First-principles data

tetragonal Ag3 Cu1 in I4/mmm, No. 139 / EAM (force field) / C44 54.53 GPa / Poisson's ratio (Voigt–Reuss–Hill average) 0.362
Sc2CrAuC in P4/mmm, at 4 GPa / PBEsol / net magnetization 0.31 μB per atom
zinc-blende GaN in F-43m / PBEsol+D3(BJ) / mean atomic volume 11.7 Å³/atom [expt.: GaN (P63mc): volume 11.52 Å³/atom (diffraction)]
trigonal Ge2 Sr1 Te3 in P-3m1, No. 164 / PBEsol / effective mass of electrons 0.16 m_0
triclinic Ag1 Au1 Pd3 Sn1 in P1, No. 1 / r2SCAN / average distance from Pd to its 12 nearest neighbors 2.864 Å
cubic Au1 Na1 Te1 in F-43m, No. 216 / mBEEF / formation enthalpy -0.62 eV atom⁻¹
tetragonal Ba1 Mg2 P2 in I4/mmm, No. 139 / PET-MAD-S 1.6 (machine-learned potential) / mean atomic volume 24.2 Å³/atom
orthorhombic La1 Ni3 Rh2 in Cmmm, No. 65 / r2SCAN+rVV10 / density of states N(E) averaged over approximately E_F ± 0.2 eV 0.966 states/eV per atom
hexagonal Ge2 Ti1 in P6_222, No. 180 / HSE06 / frequency of the lowest Γ-point optical mode (negative values denote imaginary frequencies) 106.8 cm-1
cubic Pd1 Sn1 Ti6 in Pm-3, No. 200 / PBEsol / formation enthalpy -0.36 eV atom⁻¹
orthorhombic Al1 B2 N3 in Imm2, No. 44, -1.5% uniaxial strain parallel to [010] / PBEsol / computed direct gap E_g,dir 3.243 eV
zincblende BN, -1% uniaxial strain parallel to [001] / r2SCAN (remark: without LO-TO splitting) / highest optical phonon frequency at Γ 1057 cm-1 [expt.: unstrained BN (zinc blende (cubic), F-43m): highest zone-centre phonon 1056 cm⁻¹ (Raman scattering)]
cubic Bi1 Ir1 Ti1 in F-43m, No. 216 / WC / effective mass of electrons 0.18 m_0
trigonal P1 Si1 in P-3m1, No. 164, (0001) biaxial strain, ε = -1% / rev-vdW-DF2 (remark: without LO-TO splitting) / highest optical phonon frequency at Γ 550 cm-1 [expt.: unstrained P1 Si1 (Cmc21): highest zone-centre phonon 554 cm⁻¹ (polarised Raman)]
monoclinic Ca1 Ge2 Zn2 in C2/m, No. 12 / MACE-MPA-0 (machine-learned potential) (remark: doubtful) / frequency of the lowest Γ-point optical mode (negative values denote imaginary frequencies) 22.60 cm-1
L12 VCo3 / LDA / mean atomic volume 10.1 Å³/atom [expt.: VCo3 (P6/mmm): volume 11.21 Å³/atom (diffraction)]
Ba3Sr in P4/mmm / r2SCAN (remark: doubtful: the average over energy may be far from the value at the Fermi level itself, and can even change the other way) / density of states N(E) averaged over approximately E_F ± 0.2 eV 1.318 states/eV per atom
rhombohedral Au1 Ca1 Zn2 in R3m, No. 160 / HSE06 / computed band gap 0.00 eV
Ta2Mo3W in Cmmm / PBEsol / computed band gap 0.00 eV
rhombohedral B4 C1 Cl6 O1 in R3m, No. 160 / HSE06+D3(BJ) / computed direct gap E_g,dir 5.440 eV
cubic Au1 Ga1 Ti1 in F-43m, No. 216 / PBEsol (remark: doubtful) / static dielectric constant 27.9
tetragonal Mo1 Ta2 V2 W1 in P4mm, No. 99 / PBEsol / computed band gap 0.00 eV
Li7AgO4 in P-43m / HSE06+BSE / E_b (lowest direct exciton) 0.898 eV / excitation energy of the lowest-lying bright excitonic state 3.301 eV / n_BSE(589 nm) 1.929
monoclinic C1 Sc1 Y1 in P2/m, No. 10 / SCAN (remark: doubtful: it includes the strain energy of another functional's geometry) / mixing energy relative to Y2C and Sc2C in the R-3m structure 21.94 meV/atom